Calculated properties

Formula & Symmetry & Case & Functional & Atomic volume [A^3/atom] & measured \\
\hline
La2ZnZrO6 & No. 225 & - & MACE-MPA-0+D3(BJ) (machine-learned potential) & 13 & - \\
NbP & No. 194 & wurtzite starting geometry & RPBE & 20 & - \\
Sn4SeTe3 & No. 123 & (001)-plane biaxial strain: -1.5% & r²SCAN & 30 & - \\
Hf4CN & No. 119 & (001)-plane biaxial strain: -2.25% & PET-OMat-S (machine-learned potential) & 16 & - \\
WMoS3Se & No. 8 & (100)-plane biaxial strain: +3% & GFN1-xTB (tight binding) & 18 & - \\
ZrNb3Si4 & Pmm2 & - & GGA-PBEsol & 16 & - \\
Al3GaSb4 & P-43m & -2% biaxial strain in the (001) plane & PET-OMAD-S (machine-learned potential) & 28 & - \\
YSc3O6 & R3 & +4.5% biaxial strain in the (11-20) plane & PET-OMat-S (machine-learned potential) & 13 & - \\
MnP-type NiSi & - & under 2 GPa pressure & r²SCAN & 12 & NiSi (Pnma) at ambient pressure: volume 12.09 Å³/atom (diffraction) \\
SC16 GaAs & Pa-3 & - & LDA & 20 & GaAs (F-43m): volume 22.59 Å³/atom (diffraction) \\
Ge2PbC3 & No. 156 & uniaxial strain ∥ [0001]: -2.25% & LDA & 13 & - \\
zinc-blende BeS & F-43m & -1.5% uniaxial strain along [001] & r²SCAN & 14 & - \\
SnGe & No. 186 & - & SevenNet-0 (machine-learned potential) & 30 & - \\
cubic ReO3 & - & - & r²SCAN & 13 & volume 13.02 Å³/atom (diffraction) \\
ZrPtSi & No. 62 & - & GGA-PBEsol & 16 & volume 16.17 Å³/atom (295 K, diffraction) \\
GeSi2O6 & No. 21 & (001)-plane biaxial strain: +0.75% & rigid-ion Morse (force field) & 15 & - \\
Hf2S3Se & No. 156 & under 8 GPa pressure & PET-OMAD-S+D3(BJ) (machine-learned potential) & 18 & - \\
CaO & - & under 3 GPa pressure & r²SCAN & 14 & CaO (Fm-3m) at ambient pressure: volume 13.97 Å³/atom (293 K, diffraction) \\
LaVO2S & No. 123 & under 4 GPa pressure & GGA-PBEsol & 14 & - \\
HfSSe & No. 10 & (100)-plane biaxial strain: +1.5% & PBE+D3(BJ) & 23 & - \\
HfVS4 & Pc & - & GGA-PBEsol & 18 & - \\
MnSnSe3 & No. 146 & uniaxial strain ∥ [0001]: -1% & GGA-PBE & 25 & - \\
TaSi3C4 & Cm & - & GGA-PBEsol & 11 & - \\
ZrN & No. 194 & - & GGA-PBEsol & 12 & ZrN (Fm-3m): volume 11.99 Å³/atom (diffraction) \\
SrNaIn2 & No. 225 & - & r²SCAN & 30 & - \\
LaTiO3 & No. 140 & - & GGA-PBE & 12 & LaTiO3 (Pm-3m): volume 12.05 Å³/atom (diffraction) \\
NdMn2Si2 & No. 139 & uniaxial strain ∥ [001]: -2% & GGA-PBEsol & 16 & unstrained NdMn2Si2 (I4/mmm): volume 16.98 Å³/atom (diffraction) \\
Pb6SeTe5 & No. 10 & - & GGA-PBE & 34 & - \\
GaAlNP & No. 25 & - & GGA-PBEsol & 15 & - \\
wurtzite InSb & - & - & TPSS & 36 & InSb (F-43m): volume 33.85 Å³/atom (diffraction) \\
Au2In2SeS3 & No. 5 & - & r2SCAN+D3(BJ)-ATM & 25 & - \\
Al2PAs & No. 156 & uniaxial strain ∥ [11-20]: +1.5% & GFN1-xTB (tight binding) & 22 & - \\